Simulation summary

rev-vdW-DF2 predicts that rhombohedral Ga$_{2}$HgTe$_{2}$ in R$\bar{3}$m, rhombohedral has a volume of 32.6 Å³ per atom.
r2SCAN predicts that Th2Al3Si4 in Cmce has a volume of 19.0 Å³ per atom.
r2SCAN gives FeSi-type MnSi a volume of 11.8 Å³ per atom. When it is measured, the volume is 11.84 Å³/atom (diffraction).
r²SCAN0 gives Y16Al15TiO48 in P-1 a volume of 10.1 Å³ per atom.
r²SCAN+rVV10 predicts that MgSb2O6 in P-31m has a volume of 11.5 Å³ per atom. In the lab, MgSb2O6 (P42/mnm) shows a volume of 10.97 Å³/atom (diffraction).
r²SCAN+rVV10 predicts that RaAg2BiSb in P4/nmm has a volume of 28.6 Å³ per atom.
r²SCAN+rVV10 predicts that tetragonal Sn$_{2}$ZnCdCu$_{4}$S$_{8}$ in P$\bar{4}$2m, tetragonal has a volume of 20.2 Å³ per atom.
HSE06 gives monoclinic PtAgPS$_{2}$ in P2$_{1}$/c, monoclinic a volume of 20.6 Å³ per atom.
r2SCAN gives cubic Zn$_{12}$Mg$_{3}$CaS$_{16}$ in I$\bar{4}$3m, cubic a volume of 20.7 Å³ per atom.
r2SCAN predicts that orthorhombic Pt$_{3}$Ta in Pmmn, orthorhombic has a volume of 15.6 Å³ per atom. Measurements on it find a volume of 15.39 Å³/atom (diffraction).
r2SCAN predicts that C40 CrSi$_{2}$ has a volume of 11.6 Å³ per atom. When CrSi2 (P6222) is measured, the volume is 12.02 Å³/atom (diffraction).
r²SCANh predicts that SrBiO3 in P21/c has a volume of 15.3 Å³ per atom. In experiments on SrBiO3 (P21/c), the volume is 15.38 Å³/atom (diffraction).
r²SCAN+U predicts that rhombohedral Nb$_{8}$Co$_{7}$MgSr$_{16}$O$_{48}$ in R$\bar{3}$, rhombohedral has a volume of 11.9 Å³ per atom.
HSE06 gives monoclinic Ti$_{4}$K$_{2}$O$_{9}$ in C2/m, monoclinic a volume of 13.4 Å³ per atom.
r2SCAN predicts that rhombohedral In$_{4}$HgP$_{4}$S in R3m, rhombohedral has a volume of 25.8 Å³ per atom.
vdW-DF-cx predicts that 2H-WSe$_{2}$ has a volume of 20.2 Å³ per atom. In experiments on WSe2 (P63/mmc), the volume is 20.15 Å³/atom (diffraction).
r2SCAN gives rhombohedral Pd$_{6}$Fe in R$\bar{3}$m, rhombohedral a volume of 14.8 Å³ per atom.
r²SCAN+rVV10 gives monoclinic Al$_{3}$ScN$_{4}$ in Pm, monoclinic a volume of 11.3 Å³ per atom.
r²SCANh gives triclinic Ni$_{4}$Bi$_{3}$LaO$_{12}$ in P1, triclinic a volume of 11.7 Å³ per atom.
r2SCAN gives cubic SnRh$_{4}$Ti$_{4}$Sb$_{3}$ in P$\bar{4}$3m, cubic a volume of 19.0 Å³ per atom.
r²SCAN+rVV10 gives As16S17 in P2 a volume of 26.1 Å³ per atom.
r2SCAN predicts that cubic RuSeS in P2$_{1}$3, cubic has a volume of 16.3 Å³ per atom.
r2SCAN predicts that tetragonal RuMn$_{2}$V$_{3}$ in P4/mmm, tetragonal (spin-restricted) has a volume of 12.2 Å³ per atom.
optB88-vdW gives 1T-TiSe$_{2}$ a volume of 22.1 Å³ per atom. In experiments on it, the volume is 21.80 Å³/atom (diffraction).